Computed values

At the DFT-r2SCAN level, TaVO$_5$ in I4mm, #107 (on the lattice of TaNbO5) shows a theoretical E$_{gap}$ of 0.29 eV.

According to DFT (LDA), CaMnSi in P4/nmm, #129 has an electronic DOS in a window of about ±0.2 eV centered on the Fermi energy of 0.759 states/eV per atom, a spin polarisation of the electronic states near the Fermi level of -4.83 % and a max. atomic spin moment m$_s$ of 1.879 μB. In the lab, it shows an ordered moment of 3.27 μB (powder, for Mn, neutron diffraction).

According to SevenNet-l3i5 (machine-learned potential), monoclinic Mo2WHfN4 in C2/m, No. 12 (under biaxial strain of +2% in the (001) plane) has an energy difference ΔE with respect to the unstrained lattice of 9.710 meV/atom and a direction-averaged in-plane stress σ$_{ip}$ (positive for tension) of 6.869 GPa.

At the PET-MAD-S 1.6 (machine-learned potential) level, rutile-type silica shows a C44 of 256.1 GPa, a Poisson's ratio from the Hill-averaged bulk and shear moduli of 0.195, a longitudinal acoustic velocity (polycrystalline average) of 11.70 km s⁻¹, a S-wave velocity of the polycrystalline material of 7.205 km s⁻¹ and a Θ$_D$ (elastic) of 1194 K. Experimentally, SiO2 (P42/mnm) has a C44 of 252 GPa (stishovite (rutile structure), 298 K), a Poisson's ratio of 0.217 (single crystal, Hill average of measured single-crystal constants), a longitudinal speed of sound of 11.92 km/s (stishovite, 300 K), a transverse speed of sound of 7.36 km/s (stishovite, 298 K, isotropic average from elastic moduli) and a Debye temperature of 1183 K (single crystal, from elastic constants, mean sound speed from measured single-crystal elastic constants).

At the DFT-r2SCAN level, Sc$_2$AlN$_3$ in P$\bar{3}$m1, #164 shows a min. optical phonon freq. at Γ (imag. as negative) of 186.3 cm⁻¹.

At the DFT (LDA) level, LaTi$_3$Si$_4$ in Pm, #6 shows a volume per atom of 16.9 Å³/atom.

According to PBE+D3(BJ), Mg$_2$SbTe$_2$ in P6$_3$/mmc, #194 has a volume per atom of 27.2 Å³/atom.

According to PBE+D3(BJ), WMoTe4 in P21/m (+1.5% uniaxial strain along [100]) has a volume per atom of 24.6 Å³/atom.